Simulation summary

Fe-Ir compound Fe3Ir5 (Cmmm, orthorhombic), (221) surface by PET-MAD -> MLIP molecular adsorption energy of H2 (MLIP-relaxed structures) -0.65 eV
rhodonite (MnSiO3) (P-1) by r²SCAN+U (remark: the magnetic order is undecided) -> magnetization M 0.20 μB/atom
spinel Mg2GeO4, Ca_{i} center by the study of a defect (r²SCAN, against HSE06's band edges, with one trapped carrier's self-interaction removed) -> ΔHf of the defect at EF = E_VBM + Eg/2 in its most favorable growth limit 5.51 eV, interstitial E_f at EF = Eg/2 (elemental chemical potential) 1.78 eV
Ti3VC2Sb2 (P3m1, trigonal) by r2SCAN -> bulk modulus B 153 GPa
rock-salt TiO, no spin by r2SCAN -> ρ 5.50 g/cm³, atomization energy per atom 6.25 eV per atom, DOS at EF 0.604 per eV per atom [experimental value: TiO (NaCl structure, Fm-3m): density = 4.93 g/cm³ (about 16% of lattice sites vacant); TiO (cubic, Fm-3m): cohesive energy = 6.4335 eV per atom (0 K)]
silver cadmium antimonide (AgCd8Sb15) (C2, monoclinic) by r²SCAN+rVV10 -> magnetization M 0.00 μB/atom
Sr-Ag-Au compound SrAg2Au (I4/mmm, tetragonal), (114) surface by r2SCAN (remark: perhaps lowered by a distortion) -> γ_surf 0.35 J m-2
Sr2OI2 (Ibam, orthorhombic) by PBEsol ΔSCF, scaled to measurement -> estimated lowest 4f→5d absorption energy of Ce³⁺ 3.14 eV